In the lab, NiCr2O4 (I41/amd) shows a volume of 10.07 Å³/atom (diffraction). Calculations on orthorhombic NiCr2O4 (nickel chromite) in Ima2 with r2SCAN+U yield a volume of 10 Å³/atom.